Relaxed structures from a DFT study of Mn on Ga's site in GaN (P63mc)

They can include metastable forms and reference structures, such as a clean host or a free molecule. Learned potentials proposed many of the starting structures, and made any amorphous part.

A periodic cell (Ga69MnN70, atomic moments summing to 3.7 μB), relaxed in r2SCAN:
140
Lattice="9.5516 5.5146 -5.1844 3.1839 11.0292 5.1844 11.1435 -2.7573 5.1844" pbc="T T T"
N 7.966 4.606 -3.241
N 11.151 4.592 -3.224
N 9.602 7.382 -3.202
Ga 6.372 3.684 -2.593
Ga 9.554 3.68 -2.592
Ga 7.985 6.449 -2.606
Ga 11.159 6.432 -2.578
N 7.964 6.436 -0.651
N 1.6 0.865 -0.629
N 6.365 3.677 -0.641
N 9.55 3.677 -0.64
N 12.741 3.67 -0.635
N 15.928 3.678 -0.635
N 11.152 6.426 -0.627
N 14.329 6.431 -0.634
N 9.55 9.2 -0.625
N 12.736 9.19 -0.629
N 11.144 11.949 -0.633
Ga 3.176 1.828 0.016
Ga 6.364 1.841 0.002
Ga 9.547 1.839 -0.005
Ga 12.734 1.834 0.004
Ga 4.77 4.591 0.002
Ga 7.957 4.598 -0.006
Ga 11.146 4.589 0.001
Ga 14.33 4.593 0.003
Ga 17.526 4.604 -0.011
Ga 6.369 7.348 -0.005
Ga 12.737 7.35 0.006
Ga 9.557 7.355 -0.011
Ga 15.919 7.354 0
Ga 7.956 10.115 0.001
Ga 11.143 10.111 0.006
Ga 14.329 10.11 0.004
Ga 12.737 12.866 0
N 9.549 1.842 1.946
N 7.96 4.598 1.947
N 17.522 4.596 1.944
N 6.37 7.352 1.948
N 9.553 7.354 1.944
N 4.78 -0.919 1.958
N 3.193 1.839 1.964
N 6.369 1.841 1.954
N 12.73 1.834 1.96
N 15.916 1.837 1.956
N 1.596 4.602 1.964
N 4.775 4.595 1.956
N 11.145 4.594 1.954
N 14.33 4.593 1.955
N 12.738 7.354 1.958
N 15.922 7.352 1.953
N 19.103 7.361 1.961
N 7.959 10.113 1.954
N 11.145 10.112 1.959
N 14.329 10.111 1.957
N 17.511 10.113 1.956
N 9.551 12.872 1.956
N 12.736 12.87 1.953
N 15.922 12.865 1.955
Ga 4.782 0.919 2.598
Ga 7.961 0.924 2.589
Ga 11.131 0.92 2.599
Ga 14.323 0.917 2.601
Ga 3.185 3.677 2.602
Ga 6.37 3.679 2.593
Ga 9.55 3.679 2.591
Ga 12.735 3.674 2.597
Ga 15.927 3.677 2.592
Ga 4.779 6.434 2.593
Ga 7.963 6.436 2.587
Ga 11.142 6.433 2.589
Ga 14.33 6.432 2.592
Ga 17.515 6.434 2.593
Ga 20.7 6.448 2.608
Ga 6.369 9.189 2.592
Ga 9.55 9.191 2.59
Ga 12.737 9.192 2.597
Ga 15.921 9.19 2.595
Ga 19.104 9.198 2.597
Ga 7.957 11.95 2.597
Ga 14.328 11.95 2.594
Ga 11.144 11.952 2.593
Ga 17.515 11.95 2.595
Ga 15.925 14.703 2.597
N 9.559 -1.834 4.49
N 7.958 0.926 4.543
N 6.368 3.677 4.547
N 9.544 3.696 4.543
N 15.919 3.672 4.544
N 4.778 6.431 4.548
N 7.965 6.435 4.541
N 11.144 6.432 4.542
N 14.328 6.426 4.542
N 17.512 6.431 4.545
N 3.191 9.185 4.543
N 6.382 9.172 4.544
N 9.551 9.19 4.542
N 15.92 9.188 4.546
N 14.326 11.948 4.546
N 11.139 11.951 4.543
N 20.704 11.954 4.55
N 14.315 0.91 4.556
N 11.098 0.953 4.555
N 12.733 3.671 4.55
N 12.735 9.19 4.55
N 19.103 9.197 4.55
N 7.956 11.947 4.55
N 17.513 11.948 4.55
Mn 11.148 -0.916 5.18
Ga 12.722 1.834 5.2
Ga 9.532 1.866 5.194
Ga 7.956 4.604 5.186
Ga 11.142 4.597 5.188
Ga 14.328 4.59 5.186
Ga 6.375 7.343 5.186
Ga 12.737 7.346 5.176
Ga 15.918 7.347 5.179
Ga 9.555 7.354 5.185
Ga 4.792 10.081 5.193
Ga 7.961 10.107 5.188
Ga 11.139 10.114 5.176
Ga 14.329 10.11 5.181
Ga 17.508 10.11 5.189
Ga 20.696 10.112 5.188
Ga 19.106 12.867 5.187
Ga 22.304 12.876 5.173
N 11.146 4.599 7.143
N 14.331 4.595 7.139
N 12.74 7.346 7.126
N 15.921 7.349 7.13
N 9.555 7.354 7.14
N 11.14 10.117 7.126
N 14.33 10.112 7.133
N 17.505 10.108 7.145
Ga 12.731 9.188 7.741
Ga 12.739 3.681 7.783
Ga 11.148 6.437 7.779
Ga 14.333 6.433 7.773
Ga 9.557 9.193 7.779
Ga 15.914 9.18 7.784

A periodic cell (Ga69MnN70, charge -1, atomic moments summing to 4.6 μB), relaxed in r2SCAN:
140
Lattice="9.5516 5.5146 -5.1844 3.1839 11.0292 5.1844 11.1435 -2.7573 5.1844" pbc="T T T"
N 7.956 4.593 -3.227
N 11.145 4.594 -3.228
N 9.55 7.353 -3.115
Ga 6.369 3.677 -2.59
Ga 9.551 3.684 -2.596
Ga 7.964 6.437 -2.582
Ga 11.137 6.438 -2.581
N 1.688 0.866 -0.676
N 6.368 3.674 -0.635
N 9.55 3.678 -0.639
N 12.729 3.676 -0.641
N 15.896 3.676 -0.636
N 7.95 6.428 -0.618
N 11.154 6.426 -0.617
N 14.327 6.434 -0.633
N 9.551 9.203 -0.617
N 12.733 9.189 -0.634
N 11.145 11.947 -0.633
Ga 3.186 1.829 -0.002
Ga 6.377 1.838 0.006
Ga 9.554 1.84 -0.003
Ga 12.74 1.84 -0.004
Ga 4.773 4.594 0.002
Ga 7.957 4.594 0.004
Ga 11.142 4.592 0.005
Ga 14.318 4.594 0.003
Ga 17.511 4.586 -0.003
Ga 6.365 7.351 0.004
Ga 9.552 7.353 -0.012
Ga 12.735 7.351 0.008
Ga 15.923 7.351 0.001
Ga 7.956 10.11 0.005
Ga 11.142 10.111 0.008
Ga 14.324 10.108 0.001
Ga 12.736 12.872 0.001
N 9.545 1.842 1.942
N 12.745 1.844 1.941
N 4.775 -0.918 1.954
N 3.187 1.837 1.959
N 6.368 1.84 1.959
N 15.921 1.84 1.955
N 1.592 4.6 1.959
N 4.774 4.596 1.957
N 7.958 4.594 1.958
N 11.143 4.591 1.959
N 14.326 4.598 1.956
N 17.507 4.595 1.957
N 6.365 7.353 1.958
N 9.552 7.354 1.952
N 12.738 7.355 1.961
N 15.92 7.355 1.955
N 19.103 7.356 1.957
N 7.956 10.112 1.959
N 11.146 10.112 1.961
N 14.327 10.11 1.954
N 17.51 10.112 1.955
N 9.553 12.866 1.956
N 12.737 12.868 1.955
N 15.92 12.866 1.955
Ga 4.773 0.92 2.597
Ga 7.963 0.918 2.596
Ga 11.146 0.931 2.599
Ga 14.327 0.92 2.594
Ga 3.177 3.673 2.593
Ga 6.367 3.677 2.596
Ga 9.55 3.672 2.599
Ga 12.737 3.674 2.601
Ga 15.92 3.679 2.594
Ga 4.775 6.434 2.597
Ga 7.96 6.435 2.59
Ga 11.142 6.432 2.592
Ga 14.33 6.434 2.595
Ga 17.516 6.43 2.589
Ga 20.695 6.427 2.603
Ga 6.363 9.194 2.599
Ga 9.549 9.191 2.592
Ga 12.736 9.192 2.599
Ga 15.919 9.192 2.595
Ga 19.104 9.188 2.59
Ga 14.328 11.949 2.595
Ga 7.958 11.952 2.601
Ga 11.144 11.951 2.595
Ga 17.514 11.951 2.592
Ga 15.917 14.709 2.59
N 9.458 -1.893 4.51
N 7.958 0.921 4.548
N 14.331 0.921 4.547
N 11.146 1.026 4.508
N 9.541 3.693 4.549
N 15.918 3.677 4.55
N 7.963 6.434 4.546
N 11.144 6.435 4.544
N 14.332 6.438 4.544
N 17.513 6.431 4.545
N 3.185 9.188 4.548
N 6.378 9.172 4.55
N 9.554 9.19 4.545
N 12.738 9.192 4.548
N 15.922 9.193 4.545
N 19.101 9.185 4.543
N 11.151 11.949 4.544
N 14.331 11.948 4.545
N 17.513 11.948 4.541
N 20.684 11.927 4.548
N 6.365 3.678 4.55
N 12.749 3.696 4.551
N 4.777 6.43 4.55
N 7.985 11.949 4.551
Mn 11.145 -0.92 5.193
Ga 9.563 1.841 5.181
Ga 12.728 1.844 5.182
Ga 7.958 4.6 5.186
Ga 11.145 4.594 5.184
Ga 14.331 4.604 5.191
Ga 6.371 7.349 5.186
Ga 9.555 7.354 5.186
Ga 12.737 7.351 5.184
Ga 15.922 7.353 5.181
Ga 4.785 10.118 5.181
Ga 7.959 10.112 5.184
Ga 11.143 10.112 5.184
Ga 14.329 10.111 5.194
Ga 17.515 10.113 5.18
Ga 20.689 10.103 5.188
Ga 19.105 12.868 5.185
Ga 22.278 12.872 5.181
N 11.143 4.595 7.138
N 14.329 4.596 7.144
N 12.736 7.345 7.128
N 15.919 7.346 7.126
N 9.554 7.355 7.139
N 11.136 10.115 7.128
N 14.329 10.111 7.14
N 17.52 10.116 7.126
Ga 12.735 3.675 7.781
Ga 11.147 6.433 7.783
Ga 14.328 6.439 7.781
Ga 9.552 9.195 7.783
Ga 12.728 9.188 7.786
Ga 15.931 9.188 7.783

A periodic cell (Ga69MnN70, charge +1, atomic moments summing to 2.9 μB), relaxed in r2SCAN:
140
Lattice="9.5516 5.5146 -5.1844 3.1839 11.0292 5.1844 11.1435 -2.7573 5.1844" pbc="T T T"
N 9.551 7.377 -3.333
N 7.965 4.598 -3.234
N 11.147 4.588 -3.237
Ga 6.364 3.675 -2.592
Ga 9.555 3.67 -2.589
Ga 7.942 6.43 -2.608
Ga 11.16 6.421 -2.616
N 7.966 6.437 -0.665
N 11.133 6.438 -0.669
N 9.55 9.185 -0.66
N 1.566 0.882 -0.623
N 6.365 3.676 -0.643
N 9.553 3.674 -0.641
N 12.743 3.675 -0.638
N 15.942 3.679 -0.636
N 14.325 6.433 -0.641
N 12.735 9.19 -0.64
N 11.143 11.947 -0.638
Ga 3.192 1.838 0.005
Ga 6.366 1.839 -0.001
Ga 9.55 1.836 -0.002
Ga 12.736 1.837 0
Ga 4.775 4.593 0
Ga 7.959 4.595 -0.01
Ga 11.145 4.597 -0.01
Ga 14.333 4.597 0.001
Ga 17.512 4.621 0.009
Ga 6.366 7.353 -0.01
Ga 9.55 7.355 -0.006
Ga 12.73 7.353 -0.006
Ga 15.909 7.36 0.002
Ga 7.96 10.113 -0.007
Ga 11.142 10.108 -0.003
Ga 14.328 10.11 0.002
Ga 12.738 12.854 0.003
N 3.185 1.839 1.949
N 7.958 4.597 1.942
N 11.143 4.601 1.943
N 6.369 7.348 1.942
N 9.552 7.353 1.942
N 12.731 7.352 1.946
N 7.964 10.109 1.945
N 11.141 10.109 1.949
N 4.782 -0.92 1.955
N 6.367 1.838 1.951
N 9.553 1.84 1.959
N 12.728 1.835 1.964
N 15.916 1.837 1.955
N 1.592 4.601 1.955
N 4.772 4.593 1.95
N 14.326 4.593 1.953
N 17.51 4.601 1.95
N 15.915 7.354 1.954
N 19.093 7.368 1.955
N 14.327 10.111 1.955
N 17.51 10.115 1.953
N 9.552 12.869 1.955
N 12.735 12.866 1.955
N 15.921 12.867 1.953
Ga 4.781 0.917 2.594
Ga 7.957 0.926 2.591
Ga 11.137 0.919 2.584
Ga 14.325 0.917 2.591
Ga 3.185 3.679 2.598
Ga 6.367 3.679 2.589
Ga 9.551 3.686 2.585
Ga 12.73 3.679 2.588
Ga 15.913 3.675 2.592
Ga 4.778 6.431 2.589
Ga 7.962 6.434 2.585
Ga 11.142 6.436 2.591
Ga 14.322 6.434 2.59
Ga 17.504 6.442 2.596
Ga 20.687 6.467 2.579
Ga 6.376 9.184 2.584
Ga 9.553 9.189 2.591
Ga 12.734 9.191 2.588
Ga 15.919 9.194 2.591
Ga 19.101 9.208 2.596
Ga 7.961 11.944 2.588
Ga 11.143 11.945 2.592
Ga 14.329 11.948 2.592
Ga 17.513 11.952 2.593
Ga 15.929 14.701 2.593
N 7.955 0.927 4.544
N 14.316 0.911 4.546
N 6.368 3.678 4.543
N 9.55 3.69 4.539
N 12.726 3.668 4.543
N 15.918 3.671 4.542
N 4.779 6.431 4.542
N 7.966 6.435 4.538
N 11.148 6.436 4.545
N 14.324 6.428 4.544
N 17.511 6.435 4.543
N 3.191 9.178 4.542
N 6.382 9.178 4.538
N 9.558 9.191 4.546
N 12.738 9.19 4.546
N 15.922 9.189 4.547
N 19.108 9.199 4.548
N 7.952 11.943 4.543
N 11.141 11.946 4.548
N 14.329 11.948 4.547
N 20.71 11.965 4.549
N 9.623 -1.804 4.572
N 11.101 0.904 4.59
N 17.516 11.951 4.55
Mn 11.168 -0.906 5.155
Ga 12.745 1.845 5.199
Ga 9.516 1.872 5.195
Ga 7.955 4.604 5.183
Ga 11.141 4.603 5.187
Ga 14.326 4.591 5.183
Ga 6.374 7.343 5.183
Ga 15.916 7.349 5.179
Ga 9.554 7.353 5.185
Ga 12.737 7.353 5.183
Ga 4.79 10.065 5.183
Ga 7.965 10.103 5.186
Ga 11.147 10.109 5.186
Ga 14.33 10.11 5.173
Ga 17.512 10.111 5.184
Ga 20.701 10.114 5.188
Ga 19.107 12.869 5.189
Ga 22.312 12.85 5.193
N 11.145 4.603 7.14
N 14.327 4.593 7.134
N 15.921 7.346 7.136
N 9.555 7.355 7.14
N 12.741 7.359 7.147
N 14.337 10.113 7.138
N 17.507 10.106 7.145
N 11.155 10.11 7.15
Ga 12.736 3.686 7.782
Ga 11.144 6.44 7.779
Ga 14.332 6.426 7.773
Ga 9.557 9.19 7.779
Ga 12.751 9.195 7.752
Ga 15.923 9.176 7.762

A periodic cell (Ga35MnN36, charge +2, net moment 2 μB), relaxed in HSE06:
72
Lattice="9.5516 0 0 4.7758 8.2719 0 0 0 10.3689" pbc="T T T"
Ga 3.215 1.878 0.023
Ga 6.347 1.876 0.023
Ga 4.786 4.6 0.007
Ga 7.928 4.606 0.02
Ga 11.194 4.6 0.022
Ga 6.363 7.316 0.02
Ga 12.757 7.313 0.022
Ga 9.557 7.354 0.018
N 9.554 1.836 1.792
N 7.958 4.596 1.95
N 6.37 7.346 1.95
N 3.191 1.842 1.953
N 6.366 1.842 1.953
N 4.78 4.595 1.954
N 11.153 4.594 1.952
N 12.741 7.345 1.952
N 9.556 7.352 1.962
Ga 1.635 0.894 2.578
Ga 4.779 0.913 2.608
Ga 7.921 0.893 2.58
Ga 3.195 3.68 2.611
Ga 6.365 3.68 2.611
Ga 9.554 3.721 2.578
Ga 4.78 6.425 2.61
Ga 7.968 6.435 2.606
Ga 11.142 6.434 2.607
N 1.594 0.925 4.516
N 7.972 0.924 4.518
N 9.559 3.673 4.517
N 4.784 0.923 4.554
N 3.192 3.68 4.555
N 6.378 3.68 4.555
N 4.785 6.437 4.554
N 7.968 6.436 4.553
N 11.152 6.436 4.553
Ga 3.192 1.843 5.18
Ga 6.375 1.844 5.181
Ga 9.559 1.84 5.15
Ga 4.784 4.599 5.189
Ga 7.966 4.598 5.181
Ga 11.153 4.597 5.181
Ga 6.375 7.354 5.18
Ga 9.56 7.356 5.19
Ga 12.745 7.353 5.18
N 3.179 1.833 7.148
N 6.376 1.833 7.15
N 9.552 1.835 7.108
N 4.779 4.594 7.141
N 11.14 4.589 7.149
N 6.372 7.36 7.149
N 9.555 7.352 7.144
N 12.738 7.357 7.148
N 7.97 4.59 7.151
Ga 1.583 0.926 7.725
Ga 7.971 0.922 7.723
Ga 9.556 3.66 7.726
Ga 4.778 0.913 7.766
Ga 3.191 3.678 7.767
Ga 6.368 3.678 7.768
Ga 4.78 6.429 7.767
Ga 7.968 6.435 7.769
Ga 11.142 6.434 7.767
N 4.781 0.92 9.733
N 3.196 3.682 9.726
N 6.376 3.681 9.726
N 4.785 6.437 9.726
N 7.969 6.437 9.731
N 11.149 6.434 9.732
N 1.494 0.993 9.771
N 8.062 0.978 9.773
N 9.566 3.551 9.768
Mn 9.552 1.836 10.354

A periodic cell (Ga35MnN36, charge +1, net moment 3 μB), relaxed in HSE06:
72
Lattice="9.5516 0 0 4.7758 8.2719 0 0 0 10.3689" pbc="T T T"
Ga 3.194 1.841 0.005
Ga 6.374 1.865 0.013
Ga 4.772 4.584 0.001
Ga 7.939 4.619 0.017
Ga 11.161 4.607 0.017
Ga 6.376 7.318 0.003
Ga 12.765 7.329 0.01
Ga 9.559 7.354 0.009
N 9.555 1.87 1.849
N 3.189 1.839 1.949
N 6.368 7.345 1.949
N 6.371 1.844 1.953
N 4.773 4.592 1.953
N 7.948 4.608 1.959
N 11.151 4.604 1.958
N 9.556 7.355 1.959
N 12.744 7.355 1.952
Ga 1.612 0.906 2.566
Ga 4.78 0.919 2.599
Ga 7.947 0.914 2.577
Ga 3.186 3.677 2.602
Ga 6.364 3.683 2.604
Ga 9.547 3.715 2.578
Ga 4.78 6.426 2.599
Ga 7.964 6.441 2.603
Ga 11.148 6.441 2.602
N 1.591 0.925 4.516
N 7.977 0.928 4.526
N 9.558 3.679 4.527
N 4.783 6.433 4.547
N 4.785 0.924 4.55
N 3.187 3.678 4.551
N 6.375 3.68 4.553
N 7.969 6.44 4.551
N 11.153 6.44 4.552
Ga 3.188 1.839 5.178
Ga 6.378 1.843 5.182
Ga 9.563 1.847 5.171
Ga 4.78 4.596 5.187
Ga 7.966 4.6 5.183
Ga 11.149 4.599 5.184
Ga 6.372 7.354 5.174
Ga 9.56 7.358 5.19
Ga 12.747 7.356 5.179
N 3.183 1.828 7.14
N 6.38 1.832 7.147
N 9.562 1.838 7.133
N 4.773 4.585 7.139
N 7.963 4.59 7.144
N 11.138 4.59 7.149
N 6.37 7.343 7.131
N 9.556 7.351 7.143
N 12.741 7.352 7.141
Ga 7.976 0.916 7.745
Ga 1.597 0.901 7.754
Ga 4.781 0.914 7.772
Ga 3.183 3.669 7.773
Ga 6.368 3.676 7.774
Ga 9.549 3.674 7.769
Ga 4.781 6.422 7.77
Ga 7.965 6.432 7.774
Ga 11.145 6.433 7.773
N 1.563 0.888 9.742
N 4.796 0.922 9.733
N 3.175 3.668 9.73
N 6.373 3.681 9.73
N 4.786 6.419 9.726
N 7.974 6.437 9.728
N 11.158 6.443 9.733
N 8.034 0.943 9.754
N 9.527 3.664 9.778
Mn 9.573 1.849 10.34

A periodic cell (Ga35MnN36, net moment 4 μB), relaxed in HSE06 with forces of up to 0.13 eV/Å left:
72
Lattice="9.5516 0 0 4.7758 8.2719 0 0 0 10.3689" pbc="T T T"
Ga 3.178 1.828 0.007
Ga 7.949 4.612 0.008
Ga 11.132 4.595 0.006
Ga 6.376 7.33 0.009
Ga 9.558 7.354 -0.001
N 6.387 1.839 1.944
N 12.749 7.364 1.944
N 3.199 1.836 1.956
N 9.598 1.861 1.991
N 4.777 4.593 1.951
N 7.963 4.601 1.96
N 11.152 4.605 1.956
N 6.376 7.348 1.961
N 9.56 7.354 1.952
Ga 1.609 0.916 2.604
Ga 4.792 0.921 2.589
Ga 7.988 0.932 2.586
Ga 3.186 3.675 2.594
Ga 6.373 3.679 2.59
Ga 9.561 3.688 2.602
Ga 4.783 6.432 2.591
Ga 7.969 6.436 2.598
Ga 11.156 6.442 2.588
N 4.789 0.923 4.543
N 7.973 0.925 4.542
N 3.19 3.678 4.548
N 6.375 3.682 4.542
N 4.786 6.434 4.543
N 7.972 6.439 4.549
N 11.155 6.44 4.542
N 1.611 0.917 4.557
N 9.561 3.691 4.556
Ga 3.197 1.84 5.189
Ga 6.378 1.845 5.175
Ga 9.569 1.847 5.174
Ga 4.781 4.597 5.183
Ga 7.966 4.601 5.185
Ga 11.152 4.603 5.188
Ga 6.377 7.352 5.185
Ga 9.563 7.357 5.184
Ga 12.747 7.356 5.175
N 3.182 1.832 7.144
N 6.362 1.839 7.127
N 9.557 1.839 7.13
N 4.769 4.588 7.137
N 7.951 4.595 7.135
N 11.14 4.593 7.143
N 6.366 7.341 7.136
N 12.736 7.342 7.127
N 9.553 7.351 7.139
Ga 7.958 0.915 7.733
Ga 1.589 0.905 7.774
Ga 4.777 0.917 7.776
Ga 3.177 3.67 7.779
Ga 6.364 3.676 7.773
Ga 9.541 3.679 7.777
Ga 4.776 6.426 7.773
Ga 7.961 6.431 7.779
Ga 11.144 6.431 7.776
N 1.598 0.868 9.73
N 4.785 0.923 9.732
N 7.973 0.922 9.674
N 3.17 3.667 9.734
N 6.364 3.682 9.729
N 9.515 3.711 9.729
N 4.78 6.423 9.729
N 7.968 6.438 9.731
N 11.154 6.438 9.731
Ga 6.383 1.848 10.359
Mn 9.552 1.833 10.354
Ga 4.766 4.587 10.367
Ga 12.752 7.356 10.359

A periodic cell (Ga35MnN36, charge -1, net moment 5 μB), relaxed in HSE06:
72
Lattice="9.5516 0 0 4.7758 8.2719 0 0 0 10.3689" pbc="T T T"
Mn 9.559 1.84 0.01
N 9.554 7.351 1.947
N 3.187 1.835 1.954
N 6.37 1.835 1.955
N 4.779 4.594 1.95
N 7.963 4.595 1.955
N 11.146 4.595 1.954
N 6.372 7.351 1.955
N 12.737 7.351 1.955
N 9.554 1.836 2.081
Ga 1.589 0.922 2.604
Ga 4.778 0.918 2.584
Ga 7.969 0.921 2.603
Ga 3.184 3.674 2.583
Ga 6.374 3.673 2.584
Ga 9.555 3.668 2.603
Ga 4.779 6.436 2.584
Ga 7.962 6.432 2.584
Ga 11.147 6.432 2.584
N 4.784 0.919 4.54
N 3.194 3.68 4.538
N 6.375 3.68 4.54
N 4.784 6.435 4.54
N 7.97 6.438 4.541
N 11.149 6.438 4.54
N 1.612 0.916 4.565
N 7.956 0.915 4.564
N 9.56 3.692 4.565
Ga 3.196 1.842 5.184
Ga 6.371 1.842 5.185
Ga 9.559 1.841 5.178
Ga 4.784 4.598 5.182
Ga 7.965 4.601 5.185
Ga 11.155 4.601 5.184
Ga 6.377 7.352 5.185
Ga 9.56 7.356 5.185
Ga 12.741 7.352 5.185
N 3.195 1.843 7.128
N 6.362 1.842 7.128
N 9.554 1.836 7.131
N 4.779 4.594 7.136
N 7.953 4.598 7.128
N 11.156 4.598 7.128
N 6.37 7.341 7.128
N 12.739 7.341 7.128
N 9.554 7.351 7.138
Ga 1.602 0.914 7.778
Ga 4.778 0.921 7.786
Ga 7.955 0.913 7.778
Ga 3.186 3.675 7.778
Ga 6.372 3.674 7.779
Ga 9.555 3.683 7.779
Ga 4.779 6.434 7.779
Ga 7.96 6.431 7.787
Ga 11.149 6.43 7.786
N 1.691 0.87 9.685
N 4.783 0.925 9.733
N 7.878 0.87 9.685
N 3.194 3.68 9.731
N 6.374 3.679 9.731
N 9.56 3.783 9.685
N 4.783 6.436 9.731
N 7.964 6.434 9.733
N 11.154 6.434 9.733
Ga 3.184 1.83 10.359
Ga 6.382 1.829 10.36
Ga 4.784 4.599 10.363
Ga 7.981 4.597 10.359
Ga 11.138 4.597 10.359
Ga 6.381 7.367 10.359
Ga 9.558 7.354 10.354
Ga 12.736 7.367 10.36

A periodic cell (Ga35MnN36, charge -2, net moment 4 μB), relaxed in HSE06:
72
Lattice="9.5516 0 0 4.7758 8.2719 0 0 0 10.3689" pbc="T T T"
N 3.182 1.837 1.944
N 6.366 1.837 1.943
N 4.776 4.593 1.936
N 7.959 4.593 1.945
N 11.141 4.592 1.946
N 6.366 7.353 1.943
N 9.552 7.353 1.937
N 12.734 7.354 1.943
N 9.551 1.836 2.067
Ga 1.584 0.921 2.595
Ga 4.774 0.92 2.575
Ga 7.965 0.923 2.593
Ga 3.182 3.675 2.575
Ga 6.368 3.674 2.576
Ga 9.549 3.665 2.595
Ga 4.774 6.433 2.573
Ga 7.957 6.432 2.572
Ga 11.144 6.431 2.573
N 4.777 0.917 4.531
N 3.185 3.679 4.531
N 6.369 3.678 4.532
N 4.777 6.436 4.529
N 7.963 6.436 4.528
N 11.143 6.436 4.529
N 1.603 0.915 4.556
N 7.952 0.914 4.554
N 9.554 3.689 4.556
Ga 3.189 1.84 5.175
Ga 6.367 1.839 5.175
Ga 9.553 1.839 5.174
Ga 4.778 4.598 5.17
Ga 7.96 4.6 5.176
Ga 11.147 4.601 5.178
Ga 6.371 7.35 5.175
Ga 9.554 7.353 5.176
Ga 12.735 7.351 5.176
N 3.192 1.844 7.119
N 6.357 1.843 7.119
N 9.551 1.835 7.13
N 4.776 4.594 7.123
N 7.949 4.598 7.121
N 11.152 4.597 7.123
N 6.365 7.341 7.119
N 12.735 7.342 7.12
N 9.551 7.352 7.13
Ga 1.602 0.911 7.768
Ga 4.774 0.92 7.777
Ga 7.947 0.912 7.769
Ga 3.184 3.675 7.77
Ga 6.367 3.674 7.77
Ga 9.549 3.684 7.77
Ga 4.774 6.432 7.767
Ga 7.956 6.431 7.775
Ga 11.145 6.43 7.776
N 1.684 0.868 9.675
N 4.776 0.923 9.724
N 7.874 0.871 9.677
N 3.184 3.678 9.723
N 6.372 3.676 9.723
N 9.553 3.779 9.677
N 4.776 6.437 9.72
N 7.959 6.433 9.721
N 11.148 6.431 9.723
Ga 3.179 1.827 10.35
Ga 6.375 1.826 10.349
Ga 4.779 4.598 10.349
Ga 6.377 7.364 10.349
Ga 9.553 7.352 10.345
Ga 12.729 7.367 10.349
Mn 9.559 1.836 10.365
Ga 7.976 4.599 10.351
Ga 11.13 4.597 10.352

A periodic cell (Ga35MnN36, charge +4, net moment 2 μB), relaxed in HSE06:
72
Lattice="9.5516 0 0 4.7758 8.2719 0 0 0 10.3689" pbc="T T T"
Ga 3.215 1.877 0.021
Ga 6.346 1.873 0.02
Ga 4.784 4.597 0.003
Ga 7.925 4.602 0.017
Ga 11.195 4.598 0.021
Ga 6.361 7.314 0.019
Ga 12.759 7.312 0.021
Ga 9.559 7.351 0.013
N 9.553 1.837 1.794
N 3.191 1.841 1.954
N 6.365 1.842 1.953
N 4.779 4.594 1.958
N 7.957 4.597 1.953
N 11.154 4.596 1.954
N 6.369 7.343 1.953
N 12.74 7.343 1.954
N 9.555 7.352 1.962
Ga 1.631 0.895 2.571
Ga 4.777 0.914 2.598
Ga 7.924 0.894 2.573
Ga 3.192 3.675 2.599
Ga 6.365 3.675 2.598
Ga 9.558 3.717 2.569
Ga 4.779 6.422 2.599
Ga 7.966 6.433 2.596
Ga 11.148 6.431 2.598
N 1.592 0.927 4.515
N 7.974 0.927 4.516
N 6.375 3.68 4.549
N 9.559 3.671 4.514
N 4.782 0.926 4.551
N 3.191 3.68 4.55
N 4.784 6.437 4.552
N 7.966 6.436 4.551
N 11.152 6.435 4.55
Ga 3.193 1.841 5.186
Ga 6.383 1.839 5.185
Ga 9.561 1.842 5.163
Ga 4.79 4.601 5.193
Ga 7.975 4.597 5.188
Ga 11.154 4.6 5.187
Ga 6.381 7.365 5.188
Ga 9.568 7.359 5.192
Ga 12.749 7.366 5.185
N 3.18 1.835 7.146
N 6.376 1.835 7.146
N 9.552 1.837 7.111
N 4.779 4.597 7.139
N 7.971 4.593 7.148
N 11.139 4.592 7.147
N 6.371 7.362 7.15
N 9.555 7.355 7.139
N 12.737 7.361 7.147
Ga 1.577 0.93 7.736
Ga 7.972 0.925 7.734
Ga 9.556 3.657 7.736
Ga 4.773 0.915 7.771
Ga 3.187 3.674 7.772
Ga 6.365 3.674 7.772
Ga 4.776 6.425 7.774
Ga 7.963 6.432 7.775
Ga 11.144 6.43 7.772
N 4.78 0.92 9.734
N 3.196 3.683 9.724
N 6.373 3.682 9.726
N 4.783 6.435 9.726
N 7.97 6.438 9.734
N 11.146 6.434 9.733
N 1.495 0.991 9.774
N 8.062 0.978 9.775
N 9.565 3.552 9.774
Mn 9.552 1.835 10.355
